We ran MACE-MPA-0 (machine-learned potential) on niobium zirconium carbide (Nb4ZrC4) (#87) and found that its average volume per atom is 13 Å³/atom.

When intermetallic BaLiPt (#129) is calculated with BLYP, the average volume per atom is 26 Å³/atom.

When PbBa4SeI2 (#10) is calculated with WC, the average volume per atom is 41 Å³/atom.

We ran r²SCAN on ZnNiO2 (Pmmm) and found that its average volume per atom is 9 Å³/atom.

We ran DFT-LDA on C3H20Cl2N2O5Pt (#2) (pressurized to 0.5 GPa) and found that its average volume per atom is 8 Å³/atom. In experiments on C3H20Cl2N2O5Pt (P-1) at ambient pressure, the volume is 9.32 Å³/atom (150 K, diffraction).

We ran GGA-PBEsol on Co4Ti6Si3Ge3 (#38) and found that its average volume per atom is 14 Å³/atom.

When intermetallic MnCu3Al2 (#65) (pressurized to 8 GPa) is calculated with CHGNet 0.3.0 (machine-learned potential), the average volume per atom is 12 Å³/atom.

When H3Se2 (P1) (at 2 GPa) is calculated with r2SCAN+D3(BJ), the average volume per atom is 15 Å³/atom.